| crystal | space group | theory | volume [Å³/atom] | experiment |
|---|---|---|---|---|
| Cs₃ICl₆ | Pbam, No. 55 | r2SCAN+rVV10 | 35 | - |
| GaPuF₆ | Fm3̄m, No. 225 | r2SCAN+U | 18 | - |
| CsBiHg2S4 | I222 | r2SCAN+rVV10 | 31 | - |
| RbSO₂Br | Pmmn, No. 59 | r2SCAN+rVV10 | 23 | - |
| Ca₃Ni₃Ge | Cmcm, No. 63 | DFT-r2SCAN | 20 | - |
| NiRhZnGe | I4̄m2, No. 119 | DFT-r2SCAN | 13 | - |
| Ba₃Ag₃In₂ | Cmcm, No. 63 | DFT-r2SCAN | 32 | - |
| Mg₃NpO₆ | R3̄, No. 148 | r2SCAN+U | 12 | - |
| C17H17FO2 | P-1 | r2SCAN+rVV10 | 9 | - |
| Zr₃Ni₆Si₅ | Pmmn, No. 59 | DFT-r2SCAN | 13 | - |
| Cs₂SrBr₄ | Cmce, No. 64 | r2SCAN+rVV10 | 44 | - |
| TlAg2RuCl8 | P2/m | r2SCAN+rVV10 | 24 | - |
| Fe₃Pd | Fm3̄m, No. 225 | DFT-r2SCAN | 13 | Fe3Pd (Pm-3m): volume = 13.91 Å³/atom (diffraction) |
| InSiSe₃ | C2/m, No. 12 | r2SCAN+rVV10 | 25 | - |
| Ti₃ZnN | Cmcm, No. 63 | DFT-r2SCAN | 14 | - |
| Tl5RhO4 | C2/m | r2SCAN+rVV10 | 19 | - |